Computed values

Q: What does DFT (r2SCAN) give for TaNbMo2 (Fm-3m)?
A: The colour parameter L* is 77, the CIELAB a* is 3, the b* is -1 and the metric chroma C*_ab is 3.

Q: What does DFT (r2SCAN) give for SrFe4Ge6 (I-42m)?
A: The density of states at the Fermi level is 0.48 per eV per atom.

Task: estimate the DFT (r2SCAN) result for Co3Ir2 (R-3m).
Answer: imaginary dielectric function ε_2 (interband only) at 3 eV 18 and imaginary dielectric function ε_2 (interband only) at 5 eV 6.3

Task: estimate the DFT (r2SCAN) result for MoPd2Au2 (P-3m1).
Answer: imaginary dielectric function ε_2 (interband only) at 0.5 eV 70, imaginary dielectric function ε_2 (interband only) at 0.75 eV 50, imaginary dielectric function ε_2 (interband only) at 1 eV 47, imaginary dielectric function ε_2 (interband only) at 1.25 eV 32, imaginary dielectric function ε_2 (interband only) at 1.5 eV 26 and imaginary dielectric function ε_2 (interband only) at 2 eV 19

Q: What does DFT (r2SCAN) give for Mg3PtO2(BO3)2 (C2/m)?
A: The 11 component of the elastic stiffness tensor in Voigt notation is 284 GPa, the 12 component of the elastic stiffness tensor in Voigt notation is 71.1 GPa, the 13 component of the elastic stiffness tensor in Voigt notation is 100 GPa, the 22 component of the elastic stiffness tensor in Voigt notation is 270 GPa, the 23 component of the elastic stiffness tensor in Voigt notation is 79.7 GPa and the 33 component of the elastic stiffness tensor in Voigt notation is 338 GPa.

Task: estimate the DFT (r2SCAN) result for ScZrB4 (Immm).
Answer: average volume of scandium atoms by Bader partitioning 9.3 Å³, average volume of zirconium atoms by Bader partitioning 12.0 Å³ and average volume of boron atoms by Bader partitioning 9.9 Å³

Task: estimate the DFT (r2SCAN) result for ZrZn2Ga (P4/mmm).
Answer: number of 4d electrons per zirconium atom in filled states 3.7, band center ε_4d − E_F of occupied Zr states -1.95 eV, number of 3d electrons per zinc atom in filled states 9.9, band center ε_3d − E_F of occupied Zn states -7.31 eV, number of 4s electrons per gallium atom in filled states 1.3 and band center ε_4s − E_F of occupied Ga states -6.54 eV

Task: estimate the r2SCAN with spin–orbit coupling result for Ca5Ga2Sb6 (Pbam).
Answer: r2SCAN+SOC band gap 0.09 eV
As measured, Ca5Ga2Sb6 (Pbam) has an optical gap of 0.43 eV (Ca5Ga2As6 type, optical absorption).

Q: What does DFT (r2SCAN) give for Ba2Ag4Ga3Sn (P-4m2)?
A: The hyperbolic spectral bandwidth Δ(ħω) is 0.00 eV and the average interband contribution to Im(ε) in the 800–2500 nm range is 39.

Q: What does DFT (r2SCAN) give for Cu2RhSe2S (C2/m)?
A: The N_3d(E_F) of Cu in states/(eV·Cu atom) is 0.36, the N_4d(E_F) of Rh in states/(eV·Rh atom) is 0.54, the N_4p(E_F) of Se in states/(eV·Se atom) is 0.47 and the N_3p(E_F) of S in states/(eV·S atom) is 0.74.

Q: What does r2SCAN+rVV10 give for AlTeSe4 (P2/m)?
A: The imaginary dielectric function ε_2 (interband only) at 0.5 eV is 4.6, the imaginary dielectric function ε_2 (interband only) at 0.75 eV is 5.2, the imaginary dielectric function ε_2 (interband only) at 1 eV is 4.9, the imaginary dielectric function ε_2 (interband only) at 1.25 eV is 2.9, the imaginary dielectric function ε_2 (interband only) at 1.5 eV is 3.8 and the imaginary dielectric function ε_2 (interband only) at 2 eV is 7.6.

Q: What does r2SCAN shifted to the HSE06 gap with spin–orbit coupling give for TlPbI2Br (Cmcm)?
A: The refractive index along the a axis at 589 nm is 3.01, the refractive index along the b axis at 589 nm is 2.89 and the index of refraction for c-polarized light (589 nm) is 2.65.

Q: What does DFT (r2SCAN) give for V4NiGa (Cmmm)?
A: The hyperbolic spectral bandwidth Δ(ħω) is 0.00 eV and the average interband contribution to Im(ε) in the 800–2500 nm range is 48.

Task: estimate the DFT (r2SCAN) result for WMoNiRu (Pmmm).
Answer: principal component of the electric field gradient at the tungsten site -4.63 ×10²¹ V/m², W quadrupolar asymmetry parameter η_Q 0.21, principal component of the electric field gradient at the molybdenum site -2.47 ×10²¹ V/m², Mo quadrupolar asymmetry parameter η_Q 0.76, Mo NQCC (absolute value) 1.31 MHz and maximum molybdenum nuclear quadrupole resonance (NQR) frequency 0.361 MHz

Q: What does DFT (r2SCAN) give for Pd2Zn (Pnma)?
A: The 11 component of the elastic stiffness tensor in Voigt notation is 255 GPa, the 12 component of the elastic stiffness tensor in Voigt notation is 124 GPa, the 13 component of the elastic stiffness tensor in Voigt notation is 104 GPa, the 22 component of the elastic stiffness tensor in Voigt notation is 227 GPa, the 23 component of the elastic stiffness tensor in Voigt notation is 148 GPa and the 33 component of the elastic stiffness tensor in Voigt notation is 258 GPa.

Q: What does DFT (r2SCAN) give for Zr6RhGe2 (P-62m)?
A: The bulk modulus B is 124 GPa.

Q: What does DFT (r2SCAN) give for PtGeSe (P2_13)?
A: The modulus of rigidity (G) is 78.5 GPa, the modulus of elasticity is 197 GPa, the Poisson's ratio is 0.26, the ρ is 10.3 g/cm³, the bulk modulus B is 135 GPa and the A_U is 0.22.
In the lab, PtGeSe (orthorhombic, Pca21) shows a density of 10.52 g/cm³ (X-ray density).

Q: What does DFT (r2SCAN) give for YNi3B (Imma)?
A: The density of states at the Fermi level is 0.51 per eV per atom.

Q: What does DFT (r2SCAN) give for Cu2SiS3 (Fdd2)?
A: The m_e* along c is 0.28 m0, the electron mass parallel to the a-axis is 0.29 m0 and the conduction-band effective mass along b is 0.47 m0.

Q: What does DFT (r2SCAN) give for Y4PdSi3 (Pmm2)?
A: The volume per atom is 22.2 A^3/atom.

Task: estimate the r2SCAN+U result for BaV4O9 (P2/c).
Answer: E(VB) − E(VB−1) in the spin channel of the valence-band maximum 0.07 eV

Q: What does DFT (r2SCAN) give for FeNiPt2 (Pmmm)?
A: The d(log moment)/d(log volume) is 0.49 and the bulk modulus B is 223 GPa.

Q: What does DFT (r2SCAN) give for CuRhS2 (R-3m)?
A: The number of 3d electrons per copper atom in filled states is 9.7, the occupied Cu 3d band center relative to the valence band maximum is -1.89 eV, the number of 4d electrons per rhodium atom in filled states is 7.8, the occupied Rh 4d band center relative to the valence band maximum is -2.53 eV, the number of 3p electrons per sulfur atom in filled states is 4.5 and the occupied S 3p band center relative to the valence band maximum is -3.84 eV.

Q: What does DFT (r2SCAN) give for FeGe (C2/m)?
A: The d(log moment)/d(log volume) is 1.02 and the bulk modulus B is 111 GPa.
When FeGe (cubic B20, P213) is measured, the bulk modulus is 130 GPa (295 K, high-pressure synchrotron powder diffraction).